- Rh-Co compound Rh2Co3 [I4/mmm], under 6 GPa pressure: DFT-PBEsol (remark: doubtful) magnetic moment 1.0 μB per atom
- Pd-Al compound Pd7Al [I4/mmm]: DFT-PBEsol volume 14 Å³ per atom
- Mg3OSe2 [Immm]: DFT-PBEsol volume 17 Å³ per atom
- molybdenum tungsten telluride MoW3Te8 [Imm2], under biaxial strain of -1% in the (010) plane: r²SCAN+rVV10 longest distance from W to its first shell of neighbours 2.721 Å, strain normal to the (010) plane 0.535 %
- Rh3Pt2Ni [C2/m]: DFT-PBEsol lowest optical phonon at the zone centre (negative if imaginary) 103.8 cm⁻¹
- B3 hafnium(III) nitride: GW (G₀W₀@PBE) calculated band gap 0.0 eV; vs experimental value: HfN (Fm-3m): band gap = 0 eV (a metal, no gap)
- A15 CoV3, biaxially strained by +2% in the (110) plane, cell otherwise fixed: hybrid DFT (HSE06) calculated band gap 0.0 eV
- barium monoselenide [P63mc]: SG4 volume 41 Å³ per atom; vs experimental value: BaSe (Fm-3m): volume = 35.94 Å³/atom (diffraction)